{"formula": "cubic perovskite lead(II) titanate", "xc": "DFT (PBEsol)", "volume per atom [A^3/atom]": 12.0, "measured": "PbTiO3 (P4mm): volume = 12.62 Å³/atom (298 K, diffraction)"}
{"formula": "Cu2InAlO4", "sg": "Imm2", "case": "-1% biaxial strain in the (100) plane", "xc": "DFT (PBE)", "volume per atom [A^3/atom]": 12.1}
{"formula": "Zr2NbV2Re", "sg": "C2/m", "case": "-3% biaxial strain in the (010) plane", "xc": "DFT (PBE)", "volume per atom [A^3/atom]": 17.4}
{"formula": "orthorhombic magnesium dihydride", "sg": "No. 74", "case": "initial symmetry C2/m", "xc": "LAK", "volume per atom [A^3/atom]": 16.4, "measured": "MgH2 (P42/mnm): volume = 10.27 Å³/atom (diffraction)"}
{"formula": "tetragonal Sn2Pb3Se2Te3", "sg": "No. 107", "case": "uniaxially strained by -1.5% along [110]", "xc": "PET-MAD-S 1.6 (machine-learned potential)", "volume per atom [A^3/atom]": 31.7}
{"formula": "rhombohedral ordered YSc0.5In0.5N2", "sg": "No. 160", "case": "(11-20) in-plane biaxial strain of +0.5%", "xc": "PET-OMat-S (machine-learned potential)", "volume per atom [A^3/atom]": 13.6}
{"formula": "orthorhombic ordered Ba0.5Sr0.5ZrO3", "sg": "No. 44", "xc": "r2SCAN+rVV10", "volume per atom [A^3/atom]": 14.3}
{"formula": "trigonal potassium diiodoargentate(I)", "sg": "No. 164", "xc": "DFT (LDA)", "volume per atom [A^3/atom]": 32.1}
{"formula": "stishovite (silicon(IV) oxide)", "xc": "DFT (PBE)", "volume per atom [A^3/atom]": 8.1, "measured": "volume = 7.77 Å³/atom (diffraction)"}
{"formula": "PtCuIn", "sg": "F-43m", "xc": "MACE-MPA-0 (machine-learned potential)", "volume per atom [A^3/atom]": 18.2}
{"formula": "Au2Pb", "sg": "Fd-3m", "case": "+3.6% biaxial strain in the (110) plane", "xc": "DFT (PBEsol)", "volume per atom [A^3/atom]": 21.7, "measured": "unstrained Au2Pb (Fd-3m): volume = 20.75 Å³/atom (diffraction)"}
{"formula": "trigonal Al2Cr3TiC2", "sg": "No. 156", "case": "uniaxially strained by -2.4% along [11-20]", "xc": "DFT (PBEsol)", "volume per atom [A^3/atom]": 11.2}
{"formula": "orthorhombic ZrMoS4", "sg": "No. 65", "xc": "PET-OMAD-S (machine-learned potential)", "volume per atom [A^3/atom]": 20.2}
{"formula": "tetragonal ordered AlSb0.5As0.5", "sg": "No. 115", "xc": "DFT (PBE)", "remark": "doubtful", "volume per atom [A^3/atom]": 26.8}
{"formula": "monoclinic NbTaS5", "sg": "No. 10", "xc": "DFT (r2SCAN)", "volume per atom [A^3/atom]": 25.2}
{"formula": "Sn3SSe2", "sg": "P-3m1", "xc": "DFT (LDA)", "volume per atom [A^3/atom]": 22.4}
{"formula": "RbScTa2O6", "sg": "I-42m", "xc": "DFT (r2SCAN)", "volume per atom [A^3/atom]": 12.4}
{"formula": "monoclinic GeSi3C3Sn", "sg": "No. 6", "xc": "DFT (LDA)", "volume per atom [A^3/atom]": 13.5}
{"formula": "TiSiC2", "sg": "P3m1", "xc": "DFT (PBEsol)", "volume per atom [A^3/atom]": 11.6}
{"formula": "orthorhombic Hg2Ag3Zr3", "sg": "No. 25", "case": "pressurized to 8 GPa", "xc": "PET-MAD-S 1.6 (machine-learned potential)", "volume per atom [A^3/atom]": 18.7}
{"formula": "orthorhombic PdSnS2", "sg": "No. 74", "xc": "SevenNet-0 (machine-learned potential)", "volume per atom [A^3/atom]": 22.6}
{"formula": "cubic zirconium oxide sulfide", "case": "uniaxially strained by +1.5% along [111]", "xc": "PET-MAD-S 1.6 (machine-learned potential)", "volume per atom [A^3/atom]": 15.7, "measured": "unstrained ZrOS (P213): volume = 15.40 Å³/atom (diffraction)"}
{"formula": "Ge3Si", "sg": "P3m1", "xc": "DFT (PBEsol)", "volume per atom [A^3/atom]": 21.9}
{"formula": "monoclinic PdCrOSe", "sg": "No. 6", "case": "uniaxially strained by +0.8% along [001]", "xc": "SevenNet-0 (machine-learned potential)", "volume per atom [A^3/atom]": 15.3}
{"formula": "hexagonal-diamond germanium", "xc": "SCAN", "volume per atom [A^3/atom]": 22.9, "measured": "Ge (Fd-3m): volume = 22.64 Å³/atom (298 K, diffraction)"}
{"formula": "rhombohedral lead hafnium oxide", "sg": "No. 160", "xc": "MACE-MPA-0 (machine-learned potential)", "volume per atom [A^3/atom]": 14.7, "measured": "PbHfO3 (Pbam): volume = 14.12 Å³/atom (diffraction)"}
{"formula": "tetragonal AgTi2", "sg": "No. 139", "case": "(001) in-plane biaxial strain of -1%", "xc": "DFT (PBEsol)", "volume per atom [A^3/atom]": 16.5}
{"formula": "orthorhombic Hf2Ca2SiCl5", "sg": "No. 71", "xc": "DFT (PBEsol)", "volume per atom [A^3/atom]": 22.2}
{"formula": "trigonal ordered Ta0.5Nb0.5S1.5Se0.5", "sg": "No. 156", "xc": "PBE+D3(BJ)", "volume per atom [A^3/atom]": 19.4}
{"formula": "orthorhombic ordered InTe0.5Se0.25S0.25", "sg": "No. 42", "case": "pressurized to 4 GPa", "xc": "PET-OMAD-S (machine-learned potential)", "volume per atom [A^3/atom]": 25.0}
{"formula": "rhombohedral SnCo4Mn2Sb", "sg": "No. 166", "xc": "DFT (LDA)", "volume per atom [A^3/atom]": 12.5}
{"formula": "tetragonal SnCdO2", "sg": "No. 129", "xc": "PBE+D3(BJ)", "volume per atom [A^3/atom]": 16.2}